Simulation summary

At the HSE06 level, γ-TiCu (space group P4/nmm) (+4.5% shear strain between [100] and [001]) shows a theoretical band-gap energy of 0.00 eV. At the HSE06 level, NiAuMn (space group I4mm) (remark: not the ground state; without LO-TO splitting) shows a top zone-centre optical mode of 216 1/cm. According to PBEsol, Ag2AuPt (space group P4mm) has an average volume per atom of 16.2 A^3/atom. At the TASK level, wolframite-type gallium tantalate (space group P2/c) (+1% strain applied along the [100] axis) shows a theoretical band-gap energy of 4.75 eV. When unstrained GaTaO4 (P2/c) is measured, the band gap is 4.61 eV (powder, diffuse reflectance).